Computed values

crystal  symmetry  system  method  remark  result  experiment
Mo5PtAl2  P-4m2  -  GGA-PBEsol  -  near-Fermi-level density of states (DOS, window half-width ≈ 0.2 eV) 0.736 states/eV per atom; Voigt–Reuss–Hill shear modulus 93.50 GPa; E_VRH 247.2 GPa; elastic modulus C11 401.9 GPa; elastic modulus C12 160.2 GPa; elastic modulus C13 139.9 GPa  -
beryllium cadmium telluride (BeCd₂Te₃)  Cmc2₁  -  optB86b-vdW  doubtful: it includes the strain energy of another functional's geometry  formation energy from the elements -0.36 eV atom⁻¹  -
LaCuOSe  P4/nmm  at the lattice parameters of LaCuOTe  GGA-PBEsol  -  computed band gap Eg 1.06 eV  unstrained LaCuOSe (P4/nmm): band gap = 2.8 eV (powder, diffuse reflectance absorption edge)
hexagonal diamond Sn  P63/mmc  -1.5% biaxial strain in the (0001) plane  MACE-MPA-0 (machine-learned potential)  -  volume 34.8 A^3/atom  unstrained Sn (I41/amd): volume = 27.05 Å³/atom (diffraction)
copper mercury tin sulfide (Cu₂HgSnS₄)  I4̄  -  HISS  -  computed lowest direct bandgap 1.064 eV  Cu2HgSnS4 (I-42m): band gap = 0.83 eV (powder, UV/Vis/NIR diffuse reflectance)
ordered Cs₀.₅K₁.₅S  P4̄m2  -  HSE  without LO-TO splitting  maximum zone-center phonon frequency (no LO-TO splitting) 184 cm⁻¹  -
cesium potassium silver antimonide (CsK₃Ag₂Sb₂)  Pm  -  GGA-PBEsol  -  polycrystalline transverse sound velocity 1.394 km s⁻¹; Debye temperature from elastic constants 141.7 K  -
PbCd3Se4  I-42m  -  GGA-PBEsol  -  bulk modulus K 46 GPa  -
C16 Zr₂Ni  I4/mcm  -  r²SCAN  -  formation energy from the elements -0.31 eV atom⁻¹  formation enthalpy = -93.61 kJ/mol (298 K, direct synthesis calorimetry)
LaNi4Sn  Cmmm  -  GGA-PBEsol  -  Debye temperature from elastic constants 337.0 K  -
AgAlSe2  P-4m2  -  MACE-MPA-0 (machine-learned potential)  -  formation energy from the elements -0.60 eV atom⁻¹  -
ordered Zr₀.₇₅Ti₀.₂₅S₂  R3̄m  -  HSE  -  formation energy from the elements -1.66 eV atom⁻¹  -
Fr2CsK3Br6  C2/m  -  GGA-PBEsol  -  vL (polycrystal) 2.365 km s⁻¹; polycrystalline transverse sound velocity 1.280 km s⁻¹; Debye temperature from elastic constants 123.0 K  -
Cd₂Hg₃STe₄  R3m  -  GGA-PBEsol  without LO-TO splitting  maximum zone-center phonon frequency (no LO-TO splitting) 259 cm⁻¹  -
intermetallic VRhSn  F4̄3m  at the lattice parameters of TaRhSn  GGA-PBEsol  -  minimum optical phonon frequency ω_min at the Γ point (imaginary modes negative) 169.0 cm⁻¹  -
intermetallic LaSc₂In₃  P4/mmm  -  GGA-PBEsol  -  volume 24.1 A^3/atom  -